DFT results

Task: estimate the GGA-PBEsol result for 4H diamond (carbon) (P6_3/mmc) (+0.8% uniaxial strain along [0001]).
Answer: lattice constant a 2.507 Å, lattice constant c 8.337 Å, density 3.517 g/cm³, mean distance to the nearest neighbour 1.539 Å, shortest distance from C to its first shell of neighbours 1.539 Å and longest distance from C to its first shell of neighbours 1.574 Å
As measured, unstrained C (phase not stated) has a density of 3.52 g/cm³ (denser of two forms listed).

Task: estimate the r²SCAN+rVV10 result for cubic BiPb2ScO6 (Fm-3m).
Answer: mean electron effective mass 0.45 m_e

Task: estimate the PBE+U result for orthorhombic MnLi3Rb2O4 (Ibam).
Answer: formation energy -1.92 eV/atom

Task: estimate the Stillinger-Weber (force field) result for CdZnSSe (P3m1) (remark: without LO-TO splitting).
Answer: highest zone-center phonon frequency 425 cm-1

Task: estimate the GGA-PBE result for Na3ClI2 (P-3m1).
Answer: hole mass (harmonic mean over directions) 0.853 m_e, shear modulus (Hill average) 9.36 GPa, Young's modulus (Hill average) 23.85 GPa, elastic constant C11 29.13 GPa and elastic constant C12 11.97 GPa

Q: What does r²SCAN give for rhombohedral NbBiLi2O6 (R-3) (+1% biaxial strain in the (0001) plane)?
A: The hole mass (harmonic mean over directions) is 2.106 m_e.

Q: What does LDA give for orthorhombic ordered Sn0.5Ge0.5Se0.5Te0.5 (Pmm2)?
A: The formation energy is -0.17 eV/atom.

Q: What does PBE+U give for Na8CrO6 (P63cm)?
A: The formation energy is -1.71 eV/atom.

Q: What does PBE0@PBE give for Bi2TaNbO8 (Pm) (+3% uniaxial strain along [100])?
A: The calculated smallest direct gap is 4.846 eV.

Task: estimate the GGA-PBE result for orthorhombic IrRuNb2O8 (Cmmm) (-3% uniaxial strain along [010]).
Answer: longest distance from O to its first shell of neighbours 2.041 Å and mean transverse strain 0.523 %

Task: estimate the MACE-MPA-0 (machine-learned potential) result for hexagonal MoLa2N2O2 (P-6m2) (remark: without LO-TO splitting).
Answer: highest zone-center phonon frequency 490 cm-1

Q: What does PET-MAD-S 1.6+D3(BJ) (machine-learned potential) give for AuPF4 (Cmmm)?
A: The volume is 15.2 Å³/atom.

Q: What does r²SCAN+rVV10 give for Cr2O3 (R-3c) (-2% biaxial strain in the (10-10) plane)?
A: The net magnetic moment is 0.00 μB/atom.

Task: estimate the LDA result for Pt2Mo-type VNi2 (Immm) (-1% uniaxial strain along [100]).
Answer: density of states within about 0.2 eV of the Fermi level 0.800 states/eV per atom and mean Fermi velocity 3.760 10⁵ m/s

Q: What does WC give for aluminum arsenide (+1% biaxial strain in the (111) plane)?
A: The energy relative to the unstrained cell is 2.252 meV/atom and the mean in-plane stress, positive in tension is 1.518 GPa.

Task: estimate the GGA-PBE result for tetragonal CdMn2Ti2Ge7 (I-4m2).
Answer: formation energy -0.09 eV/atom

Task: estimate the r²SCAN result for hexagonal V4HfC3 (P6_3/mmc) (-2% uniaxial strain along [0001]).
Answer: calculated band gap 0.00 eV

Q: What does GGA-PBEsol give for monoclinic Ti2Zr3Hf2N7 (C2/m) (-3% uniaxial strain along [001])?
A: The lattice constant a is 10.54 Å, the lattice constant b is 3.169 Å, the lattice constant c is 9.153 Å, the density is 9.007 g/cm³, the mean distance to the nearest neighbour is 2.144 Å and the shortest distance from Zr to its first shell of neighbours is 2.209 Å.

Task: estimate the r²SCAN result for tetragonal GeSc2Se2Te2 (I-4m2) (+1.6% biaxial strain in the (001) plane, other dimensions held).
Answer: energy relative to the unstrained cell 6.052 meV/atom and mean in-plane stress, positive in tension 2.262 GPa

Q: What does GGA-PBE give for tetragonal ordered Ba0.5Ca0.5SnO3 (P4/mmm)?
A: The calculated smallest direct gap is 1.037 eV.

Task: estimate the RPBE result for cubic FeCo (Pm-3m).
Answer: net magnetic moment 2.27 μB/atom
Experiment gives it a saturation moment per atom of 2.5 μB (0 K).

Q: What does r²SCAN give for InGaAl2Sb4 (P-4m2)?
A: The shear modulus (Hill average) is 29.26 GPa, the Young's modulus (Hill average) is 74.02 GPa, the elastic constant C11 is 96.56 GPa, the elastic constant C12 is 20.88 GPa and the elastic constant C13 is 39.12 GPa.

Task: estimate the GGA-PBE result for rhombohedral Nb2ZrHf2N5 (R-3m) (+2% biaxial strain in the (0001) plane, other dimensions held) (remark: doubtful).
Answer: energy relative to the unstrained cell 16.82 meV/atom

Q: What does revPBE give for rhombohedral Mn4WVTi2 (R-3m) (remark: doubtful: it includes the strain energy of another functional's geometry)?
A: The formation energy is -0.19 eV/atom.

Task: estimate the LDA result for monoclinic ordered InBr0.5I0.5 (Cm) (-2% biaxial strain in the (001) plane).
Answer: mean electron effective mass 0.15 m_e

Task: estimate the GGA-PBEsol result for cubic barium tin oxide (Pm-3m).
Answer: lattice constant a 4.123 Å, density 7.202 g/cm³ and mean distance to the nearest neighbour 2.232 Å
In experiments on it, a = 4.117 Å (cubic) and the density is 7.23 g/cm³ (calculated from lattice parameter).

Q: What does PBE+D3 give for monoclinic silver(I) sulfide (P2_1/m) (remark: doubtful: it relaxed to a cell whose proportions differ from the given one's by over 8%)?
A: The volume is 19.0 Å³/atom.
Experimentally, Ag2S (P21/c) has a volume of 17.97 Å³/atom (diffraction).

Q: What does GGA-PBEsol give for monoclinic ordered Si0.5Ge0.25Sn0.25 (Cm) (+0.5% uniaxial strain along [100])?
A: The density of states within about 0.4 eV of the Fermi level is 0.124 states/eV per atom, the energy relative to the unstrained cell is 0.139 meV/atom and the uniaxial stress, positive in tension is 0.405 GPa.

Q: What does optB86b-vdW give for rhombohedral LaFeO3 (R-3c) (no spin)?
A: The calculated band gap is 0.00 eV.

Q: What does LDA give for CsBaBr3 (Pnma) (remark: doubtful)?
A: The hole mass (harmonic mean over directions) is 1.116 m_e.

Q: What does SCAN give for trigonal MnMgTe2 (P-3m1) (remark: not the ground state)?
A: The calculated band gap is 0.47 eV.

Q: What does GGA-PBEsol give for cubic Ni4Dy3YSb4 (P-43m) (at 12 GPa)?
A: The net magnetic moment is 1.25 μB/atom.